Computed values

When p-type carriers in Na2MgSi5O12 pyroxene is calculated with r²SCAN+SOC (remark: The holes are so heavy that they may hop rather than move in bands, which the calculation assumes), the maximum PF/τ at 300 K is 5.9 ×10¹⁰ W/(m K² s).

We ran DFT (r2SCAN) on CuSO4·H2O [P-1, #2] (at 300 kelvin) and found that its 100 × τ_4ph⁻¹/τ_total⁻¹ for heat-carrying modes is 14 and its coherence contribution to lattice thermal conductivity in percent is 12.

We ran r²SCAN+rVV10 on SrPdAgSb2 [I-4m2, #119] and found that its T_vis of a 10 nm film is 39 %.

We ran r²SCAN+SOC on Ti4MoCo5 [P4/mmm, #123] and found that its orbital moment per Mo atom (M ∥ a) is -0.009 μB.

We ran r²SCAN+rVV10 with independent particles and G0W0's gap, where absorption reaches 1 per μm on AgInTe2 [I-42d, #122] (lattice parameters and atomic positions from r2SCAN+rVV10) and found that its calculated optical energy gap is 1.21 eV. As measured, AgInTe2 (I-42d) has a band gap of 0.96 eV.

We ran r²SCAN+SOC on KMnBi [P4/nmm, #129] and found that its orbital magnetic moment of manganese with spins along c is 0.082 μB and its orbital moment per Mn atom (M ∥ a) is 0.059 μB.

We ran DFT (r2SCAN) on Zn4B6O12Se [I-43m, #217] (at 600 kelvin) and found that its frequency at 50% cumulative lattice thermal conductivity for 100 nm grains is 94 cm^-1 and its frequency at 90% cumulative lattice thermal conductivity for 100 nm grains is 652 cm^-1.

We ran r²SCAN with HSE06 band edges on Mn on Ca's site in SrCa3Ge2 [Pmc21] (site 2a at 0 0.33 0.37, in the growth that favours it most) and found that its formation energy with the Fermi level at midgap is 0.71 eV.

We ran r²SCAN+SOC on ZrMnSi [P-62m, #189] and found that its orbital magnetic moment of zirconium with spins along c is -0.014 μB, its orbital magnetic moment of manganese with spins along c is 0.010 μB, its orbital moment per Zr atom (M ∥ a) is -0.013 μB and its orbital moment per Mn atom (M ∥ a) is 0.010 μB.

We ran r²SCAN+SOC on Ni2Pt2Cu [Immm, #71] and found that its orbital moment per Ni atom (M ∥ a) is 0.011 μB, its orbital moment per Cu atom (M ∥ a) is -0.014 μB, its orbital magnetic moment of nickel with spins along c is 0.041 μB, its orbital magnetic moment of platinum with spins along c is 0.082 μB and its orbital magnetic moment of copper with spins along c is -0.008 μB.

We ran DFT (r2SCAN) on Ba2Pd4AuIn3 [P-4m2, #115] and found that its magnitude of e²qQ/h at the Au site is 120 MHz and its max. NQR freq. (Au) is 60.2 MHz.

We ran DFT (r2SCAN) on Sr5V3O12Br [P63/m] (at 300 K) and found that its 100 × τ_4ph⁻¹/τ_total⁻¹ for heat-carrying modes is 14 and its coherence contribution to lattice thermal conductivity in percent is 47.

When the 197Au Mössbauer effect in YRhAu2 [P4/mmm, #123] is calculated with DFT (r2SCAN), the gold quadrupole splitting Δ is 1.54 mm/s, the electric field gradient (EFG) Vzz at gold nuclei is 12.7 ×10²¹ V/m² and the asymmetry parameter of the electric field gradient at Au is 0.96.

When Cs3Pb2CuCl9 [P-3m1, #164] is calculated with hybrid DFT (HSE06), the maximum absolute local magnetic moment on Cu (atomic-sphere integration) is 0.66 μB.

We ran r²SCAN with HSE06 band edges on N_O in CaP2O6 [Cc, #9] (Wyckoff 4a (0.11, 0.1, 0.54), at the chemical potential limit that most favors the defect) and found that its formation energy with the Fermi level at midgap is 1.29 eV.

We ran DFT (r2SCAN) on the 197Au Mössbauer effect in Rh2AuSi [P4/mmm, #123] and found that its gold quadrupole splitting Δ is 0.97 mm/s, its electric field gradient (EFG) Vzz at gold nuclei is 9.12 ×10²¹ V/m² and its asymmetry parameter of the electric field gradient at Au is 0.00.

When the 193Ir Mössbauer spectrum of ErIrGa [Pnma] is calculated with DFT (r2SCAN), the iridium quadrupole splitting Δ is 4.08 mm/s, the electric field gradient (EFG) Vzz at iridium nuclei is 26.3 ×10²¹ V/m² and the asymmetry parameter of the electric field gradient at Ir is 0.17.

When YPt3Ga3 [R-3, #148] is calculated with DFT (r2SCAN), the electric field gradient (EFG) Vzz at platinum nuclei is 16.6 ×10²¹ V/m² and the asymmetry parameter of the electric field gradient at Pt is 0.10.

When V2WMn3 [P4/mmm] is calculated with DFT (r2SCAN), the universal elastic anisotropy index is 0.32.

We ran DFT (r2SCAN) on the 193Ir Mössbauer effect in La2Mg4IrCu [Amm2, #38] and found that its iridium quadrupole splitting Δ is 5.35 mm/s, its electric field gradient (EFG) Vzz at iridium nuclei is 31.5 ×10²¹ V/m² and its asymmetry parameter of the electric field gradient at Ir is 0.80.

When La2Y [Pnma] is calculated with DFT (r2SCAN), the electric field gradient (EFG) Vzz at yttrium nuclei is 1.30 ×10²¹ V/m² and the asymmetry parameter of the electric field gradient at Y is 0.79.

When PtCuZn4 [C2/m, #12] is calculated with DFT (r2SCAN), the electric field gradient (EFG) Vzz at platinum nuclei is 9.42 ×10²¹ V/m² and the asymmetry parameter of the electric field gradient at Pt is 0.58.

When the 197Au Mössbauer effect in AuRu2O3F6 [Cm, #8] is calculated with DFT (r2SCAN), the gold quadrupole splitting Δ is -0.71 mm/s, the electric field gradient (EFG) Vzz at gold nuclei is -6.55 ×10²¹ V/m² and the asymmetry parameter of the electric field gradient at Au is 0.31.

We ran r²SCAN+SOC on MnFeRh6 [P4/mmm] and found that its anisotropy constant K is -0.96 MJ/m³ and its MCA energy is -0.33 meV per magnetic atom.